| formula | space group | system | measured | functional | remark | result |
|---|---|---|---|---|---|---|
| β-quartz SiO₂ | - | +2% biaxial strain in the (11-20) plane, other dimensions held | unstrained SiO2 (quartz, P3121): band gap 9.0 eV (approximate) | DFT (PBEsol) | - | theoretical band gap 5.42 eV |
| WS2 | Pa-3 | - | WS2 (P63/mmc): formation enthalpy -62 kcal/mol (298 K) | rev-vdW-DF2 | - | formation enthalpy -0.31 eV per atom |
| trigonal ordered Mg₀.₂₅Zn₀.₇₅O | P3m1, No. 156 | +1% biaxial strain in the (0001) plane | - | DFT-LDA | - | strain energy E_s 1.442 meV/atom; mean in-plane stress (negative in compression) 1.940 GPa |
| monoclinic Ga₄GeTe₈ | C2/m, No. 12 | - | - | PBE+D3(BJ) | - | avg. 1NN shell distance (Te site) 2.814 Å |
| rock-salt HfN | Fm-3m | - | - | DFT (PBE) | without LO-TO splitting | highest-frequency Γ mode without LO–TO splitting 487 cm^-1 |
| antiperovskite Fe₃GaC | - | - | - | r2SCAN meta-GGA | - | magnetization M 1.12 μB/atom |
| trigonal ordered Bi₂Se₀.₅S₀.₅ | P3̄m1, No. 164 | - | - | rev-vdW-DF2 | - | near-Fermi-level density of states (DOS, window half-width ≈ 0.4 eV) 0.421 states/eV per atom |
| insoluble anhydrite (CaSO₄) | - | -1.6% biaxial strain in the (001) plane | - | PET-OMat-S (machine-learned potential) | - | strain energy E_s 3.218 meV/atom; mean in-plane stress (negative in compression) -2.569 GPa |
| hexagonal Na₂S | P6₃/mmc, No. 194 | - | Na2S (Fm-3m): volume 23.39 Å³/atom (diffraction) | WC | - | average volume per atom 20.3 Å3/atom |
| tetragonal AgCu₁₁Al₄ | P4̄m2, No. 115 | at 9 GPa | - | DFT (PBE) | - | dilatation ΔV/V -5.931 % |
| HoRe2Fe10 | Immm | - | - | DFT (PBE) | - | average volume per atom 13.1 Å3/atom |
| VAsBr | - | free-standing 2D crystal, +3% biaxial strain in its plane | - | DFT (PBEsol) | doubtful | E_vac − E_F 4.20 eV |
| orthorhombic Sn₂SiGeO₈ | Pmmm, No. 47 | +1% uniaxial strain along [100] | - | DFT (PBEsol) | - | average volume per atom 10.5 Å3/atom |
| GdFeO3-type BiNiO₃ | - | - | - | CHGNet 0.3.0 (machine-learned potential) | - | average volume per atom 11.9 Å3/atom |
| hexagonal BN | P6̄m2, No. 187 | at 1.5 GPa | BN (P-6m2) at ambient pressure: optical gap 6.04 eV (deep-UV cryogenic micro-photoluminescence of the exciton) | GW (G0W0 from PBE) | - | theoretical band gap 6.00 eV |
| GePb3C3Sn | P3m1 | at 6 GPa | - | PET-OMat-S (machine-learned potential) | - | average volume per atom 20.0 Å3/atom |